Crystal	Symmetry	Case	Functional	Remark	Computed band gap [eV]	expt.
As1 Ga4 P3	Amm2	-	DFT (LDA)	-	1.22	GaP0.75As0.25 (alloy, F-43m): band gap 2.12 eV (300 K, indirect, single-crystal epitaxial film, optical measurement)
Co2 O6 Sr3	I4/mmm	-	DFT (PBEsol)	-	0.00	-
Sr2AgAs	Fm-3m	on the lattice of Ba2AgAs	PBEsol+D3	doubtful: the gap is so narrow that the bands may be crossed or inverted	0.09	-
Cs1 Rb3 S2	P-4m2	-	hybrid DFT (HSE06)	-	2.79	-
As2 Ba4 Br1 H1	R-3m	biaxial ε∥ = -1.5%, (0001) plane	hybrid DFT (HSE06)	-	1.86	-
Al1 N1	-	biaxial ε∥ = -2.4%, (10-10) plane	TPSSh	-	5.24	unstrained Al1 N1 (adamantine, P63mc): band gap 6.2 eV (300 K)
Ca2Ag3In	Cm	-	DFT (PBEsol)	-	0.00	-
In2PdNi	P4/mmm	+6.75% shear strain between [001] and [100]	HSEsol	-	0.00	-
NbAl	Pnma	-	hybrid DFT (HSE06)	-	0.00	-
Cl4 K2 O2 Ru1	I4/mmm	-	M06-2X	-	5.98	-
C5 Ge3 Ti2	P3m1	-	DFT (PBEsol)	-	1.00	-
S3 Se3 Ti1 Zr2	P3m1	-	GW (G₀W₀@r2SCAN)	-	1.05	-
Ge2 Hf1 Sb2 Zr1	P4mm	-	HISS	-	0.00	-
Mg2 Se1 Te1	P4/mmm	-	DFT (LDA)	-	0.57	-
C15 NbCr2	-	[110] axis strained by +2.4%, remaining dimensions unchanged	SCAN	-	0.00	-
Cu2 Na1 P1 Se4	I-42m	-	hybrid DFT (HSE06)	-	2.01	-
Bi2S2Se	R-3m	+1.6% uniaxial strain along [1-100]	LDA (VWN)	-	0.61	-
Al1 As1 H1 Na1	P6_3mc	+2% axial strain in the [11-20] direction	rSCAN	-	2.22	-
LaI3	Cmcm	-	vdW-DF3-opt2	-	1.79	band gap 3.3 eV
PdAuSb2	P-3m1	-	hybrid DFT (HSE06)	-	0.00	-
Bi2 In2 O1 S5	P1	biaxial ε∥ = -1.5%, (010) plane	mTASK	-	2.14	-
C1 Hf1 In1 Sc2	P4/mmm	-	HISS+SOC	-	0.00	-
Cr2 Se3	R-3c	-	rSCAN	doubtful: the gap is so narrow that the bands may be crossed or inverted	0.04	-
Cs2 F2 H4 K3 Na1	C2	-	M06-2X	-	5.85	-